DFT results

| compound | symmetry | system | functional | remark | result | lab value |
|---|---|---|---|---|---|---|
| Cu2CdSiSe2S2 | C2 | - | DFT-HSE06 | - | calculated minimum direct band gap 1.90 eV; calculated E_gap with SO coupling 1.88 eV | - |
| Hf36Al18N18S | Amm2 | ISPIN = 1 | DFT-r2SCAN | - | mean atomic volume 15 Å^3/atom | - |
| Zr2AlN MAX phase | - | - | r2SCAN+rVV10 | - | bulk modulus 153 GPa | - |
| Hf2Ti3Ge3 | P63/mcm | (11-22) surface | DFT-r2SCAN | perhaps lowered by a distortion | γ_surf 1.7 J m⁻² | - |
| rhodonite (manganese(II) metasilicate) | - | - | r2SCAN+U | - | formation enthalpy -2.7 eV/atom | formation enthalpy -1319 kJ/mol (rhodonite, 298.15 K) |
| BTON(100) slab | P4/mmm | atoms: as cut | r2SCAN+rVV10 | from the mean of two faces 3.0 eV apart | semilocal ionization energy 3.15 eV; semilocal EA 2.45 eV | - |
| HgP | C2/m | - | rev-vdW-DF2 | - | mean atomic volume 24 Å^3/atom | - |
| mullite-type Bi2Ga4O9 | - | - | DFT-HSE06 | - | calculated energy band gap 4.2 eV | band gap 2.75 eV (powder) |
| Zr3ON | C2/m | - | DFT-r2SCAN | - | mean atomic volume 14 Å^3/atom | - |
| ScRuGa3 | Pm-3m | - | DFT-r2SCAN | - | formation enthalpy -0.6 eV/atom | - |
| NaMgBO3(011) slab | C2/c | - | DFT-r2SCAN | - | ionization potential 4.7 eV | - |
| Mo3Se4 | R-3 | (10-11) surface | the study of adsorption in HSE06 (starting from r2SCAN+rVV10's structures) | - | adsorption energy E_ads of OH calculated with the HSE06 hybrid functional 0.29 eV; DFT-HSE06 adsorption energy of atomic oxygen 0.70 eV; HSE06-calculated ΔE_O* − ΔE_OH* 0.42 eV | - |
| Bi24V2O41 | P222 | Ti on the vanadium site | r2SCAN, against HSE06's band edges | - | donor depth below Ec 2.11 eV; acceptor transition level relative to the valence band maximum 0.69 eV; ionisation energy of the defect's deepest level with respect to the closer band edge 0.69 eV | - |
| Sc11GaAl12N24 | Pm | - | DFT-HSE06 | - | mean atomic volume 12 Å^3/atom | - |
| Y2AgS | R-3m | - | DFT-r2SCAN | - | magnetization M 0.0 μB per atom | - |
| Cd2ZnSe2S | Cmc2_1 | - | DFT-r2SCAN | - | optical dielectric constant calculated with r2SCAN 6.06 | - |